First-principles data

- InAl3Sb2P2 [P3m1]: LDA lowest optical phonon at the zone centre (negative if imaginary) 38.77 cm⁻¹
- ordered Cd0.75Zn0.25S0.75Te0.25 [P3m1, No. 156]: r²SCAN lattice constant a 4.177 Å, lattice constant c 13.83 Å, density 4.979 g/cm³, mean distance to the nearest neighbour 2.508 Å, shortest distance from Zn to its first shell of neighbours 2.328 Å, longest distance from Zn to its first shell of neighbours 2.490 Å
- Ag2AlBS4 [I-4, No. 82], (001) biaxial strain, ε = +1.5%: PBEsol energy relative to the unstrained cell 2.077 meV/atom, mean in-plane stress, positive in tension 1.207 GPa
- YVN2 (yttrium vanadium nitride) [P63/mmc, No. 194], using the YNbN2 cell parameters: r²SCAN (remark: without LO-TO splitting) highest zone-center phonon 618 cm⁻¹
- PbHgS2 [C2/m]: r2SCAN+rVV10 density 8.403 g/cm³, mean distance to the nearest neighbour 2.783 Å, lattice constant a 7.126 Å, lattice constant b 4.022 Å, lattice constant c 6.983 Å, β of the conventional cell 111.3 °
- Cu5Al [F-43m], on the lattice of Cu5Sn: HSE06 theoretical band gap 0.00 eV
- Cu2SnSSe2 [Cmc21, No. 36]: HSE06 formation energy -0.39 eV per atom
- KGeO6I [P312, No. 149]: HSE06 electron effective mass 0.58 electron masses
- CdFe2SiP [I4mm]: SevenNet-l3i5 (machine-learned potential) (remark: without LO-TO splitting) highest zone-center phonon 439 cm⁻¹
- BaMgAl3 [I-4m2], +2% uniaxial strain along [100]: optB88-vdW volume 25.8 Å³ per atom
- ordered FeSn0.5Si1.5 [I4mm, No. 107]: r²SCAN density of states within about 0.4 eV of the Fermi level 0.428 states/eV per atom, spin polarisation near the Fermi level -5.58 %, highest zone-centre vibration of the computed cell 468.2 cm⁻¹, largest spin moment on one atom 1.234 μB, energy of mixing from FeSi2 and FeSn2 in the P4/mmm structure 149.5 meV/atom
- Sr2RuInO6 (strontium ruthenium indium oxide) [Fm-3m, No. 225]: SevenNet-0 (machine-learned potential) (remark: not the ground state) formation energy -1.91 eV per atom
- Cs2ZnGeTe4 [I-42m, No. 121]: HSE06 volume 38.3 Å³ per atom
- ordered Ga0.75Al0.25P0.25As0.75 [Amm2, No. 38]: GFN1-xTB (tight binding) lowest optical phonon at the zone centre (negative if imaginary) 47.06 cm⁻¹
- intermetallic PdAu2Sn4 [R-3m, No. 166], +1% uniaxial deformation along [0001]: HISS+SOC volume 22.6 Å³ per atom
- Au4Cu [I4/mmm]: r²SCAN volume 16.3 Å³ per atom
- Fe3Al (triiron aluminide) [Fm-3m, No. 225]: PBEsol lowest optical phonon at the zone centre (negative if imaginary) 215.4 cm⁻¹
- BaZnLa2O5 (barium zinc lanthanum oxide) [Immm, No. 71]: vdW-DF-cx theoretical band gap 2.19 eV; vs measured: BaZnLa2O5 (I4/mcm): optical gap = 4.7 eV (roughly, from a Tauc plot for an indirect gap, at an unstated temperature, by diffuse reflectance, on a powder)
- Sr4CdSnP2As2 [Pm]: PBEsol hole mass (harmonic mean over directions) 0.248 m_e
- Hg3In3As2PSe3 [Cm, No. 8]: HSE06 theoretical smallest direct gap 0.354 eV
- Hf4SnS6Se4 [P3m1, No. 156]: HSEsol theoretical band gap 1.17 eV
- ordered In0.5Al0.5P0.5Sb0.5 [P21/m, No. 11]: HSE06 (remark: without LO-TO splitting) highest zone-center phonon 404 cm⁻¹
- CsHTe [P21/m]: r2SCAN0 theoretical smallest direct gap 4.272 eV
- SrOBr [C2/m]: r2SCAN+D3(BJ) volume 24.4 Å³ per atom
- η-Hf3N2 [R-3m, No. 166]: MACE-MPA-0 (machine-learned potential) formation energy -1.50 eV per atom
- VWCr2 [Fm-3m]: PBEsol density of states within about 0.2 eV of the Fermi level 0.557 states/eV per atom, mean Fermi velocity 5.185 10⁵ m/s, shear modulus (Hill average) 115.2 GPa, Young's modulus (Hill average) 302.9 GPa, elastic constant C11 495.7 GPa, elastic constant C12 161.7 GPa
- perovskite Ti3AlC: LDA (VWN) density of states within about 0.4 eV of the Fermi level 0.691 states/eV per atom
- TiW2C2 (titanium tungsten carbide) [Immm, No. 71], using the TiNb2C2 cell parameters: HSE06 density of states within about 0.2 eV of the Fermi level 0.363 states/eV per atom
- intermetallic BaPtZn3 [I4mm, No. 107]: HSE06 volume 22.0 Å³ per atom
- Y2Ga3N5 (yttrium gallium nitride) [Imm2, No. 44]: PET-MAD-S 1.6 (machine-learned potential) (remark: without LO-TO splitting) highest zone-center phonon 757 cm⁻¹
- Hf2C (hafnium carbide) [P-3m1, No. 164]: PBEsol resistivity from phonons at 300 K (in the basal plane) 18.52 μΩ cm, resistivity from phonons at 300 K (along c) 39.02 μΩ cm, electron-phonon coupling constant λ 0.288, electrons' mean free path at 300 K 6.787 nm
- ordered In0.75Al0.25Sb0.5As0.5 [R3m, No. 160], (0001) biaxial strain, ε = +2.4%: r²SCAN theoretical band gap 0.00 eV